Computed values

crystal, symmetry, case, observed, theory, remark, result
ordered Sn0.75Ge0.25O2, Immm, H_i defect, -, HSE06, -, donor level (0/+) above E_v 2.87 eV; donor level (0/+) below E_c 0.02 eV
zinc-blende InP, -, "B diffusing interstitially, q=+1", -, CCSD(T) embedded in RPA+, "The region's orbitals weren't clearly set apart from the rest in both structures, so the two regions may not be alike; The program warned of embedding_orbital_count_uncertain", three-dimensional diffusion barrier 0.83 eV
Bi3RuO7, C2221, "(111) surface, ending in O (out of Bi2O) over O, from the bulk band edges", -, r²SCAN, -, conduction band minimum below the vacuum level 5.0 eV
SnNa2K3P3, Cmce, Al_Sn defect, -, r2SCAN+rVV10 with HSE06 band edges, further charges may be stable, "ZPL energy for electron capture by the 0 charge state 1.00 eV; E_rel (e⁻ capture at q = 0) 0.34 eV; average phonon energy for electron capture in charge state 0 27 meV; S (Huang–Rhys, lower bound) for e⁻ capture at q = 0 12.8; classical barrier for electron capture by multiphonon emission at a center of charge 0 0.32 eV; peak photon energy emitted if electron capture by the 0 charge state is radiative 0.66 eV"
ordered CdTe0.25Se0.75, P-43m, "Co_Cd defect, in the growth environment that most promotes this defect", -, r2SCAN+rVV10 with HSE06 band edges, -, formation energy at the VBM for charge state +2 1.17 eV; formation energy at the VBM for charge state +1 0.52 eV; formation energy at the VBM for charge state 0 0.35 eV; formation energy at the VBM for charge state -1 2.18 eV
LiSi2N3, Cmc21, "V_N defect, 4a site at (0, 0.23, 0.57)", -, r2SCAN with HSE06 band edges, further charges may be stable, "zero-phonon line energy E_ZPL for capture of a hole by the defect with charge 0 3.92 eV; structural relaxation energy after a defect of charge 0 captures a hole 1.08 eV; mean phonon energy ħω for hole capture at q = 0 69 meV; lower bound on the HR factor for hole capture at charge 0 15.7; ΔE_b (classical, nonradiative hole capture, q = 0) 1.85 eV; luminescence peak if a centre of charge 0 captures a hole radiatively 2.83 eV"
(001) Au2PtIrBa8 surface, P2/m, terminated by half a layer of Au over 2 Ba, -, r²SCAN, -, half the trace of the surface stress tensor (tensile positive) -0.1 N/m
(101) MgLa2O4 surface, I4/mmm, "terminated by O over La, from the bulk band edges", -, HSE06, -, conduction band minimum below the vacuum level 1.4 eV
Ni3SnP4O16, Pm, -, -, r²SCAN, -, magnetic moment 0.0 μB per atom
Hg2MgTe3, Cc, "V_Hg defect, Wyckoff position 4a at (0.0, 0.42, 1.0), chemical potentials most favourable to the defect", -, r2SCAN+rVV10 with HSE06 band edges, further charges may be stable, formation energy at the VBM for charge state +2 1.56 eV; formation energy at the VBM for charge state 0 1.61 eV; formation energy at the VBM for charge state -2 2.30 eV
Cd2BiAg3O6, C2/m, -, -, r²SCAN, -, minimum Ag–O interatomic distance 2.07 angstrom; minimum Bi–O interatomic distance 2.12 angstrom; minimum Cd–O interatomic distance 2.31 angstrom
EuIn2P2, P63/mmc, -, "saturation moment per atom 1.408 μB (hexagonal layered Zintl phase, single crystal, magnetization)", r2SCAN+rVV10, -, magnetic moment 1.4 μB per atom
(010) PdCaSi surface, P21/c, terminated by PdCaSi over PdCaSi, -, r²SCAN, -, half the trace of the surface stress tensor (tensile positive) 1.0 N/m
monoclinic HfO2, P21/c, (V_Hf–H_i) defect complex, -, r²SCAN, -, metastable double acceptor level (2-/-) above E_v 1.10 eV; metastable triple acceptor level (3-/2-) above E_v 0.82 eV
rutile SnO2, P42/mnm, (In_Sn–Zn_Sn) defect complex, -, PBE0, the host may rearrange around In_Sn–Zn_Sn(-1), double acceptor level (2-/-) above E_v 1.94 eV
W2Ca2N5, C2/m, single silver impurity atom, -, r²SCAN, it replaces Ca; with a chemical potential of -2.83 eV for the replaced atom, enthalpy of solution from the pure element 0.68 eV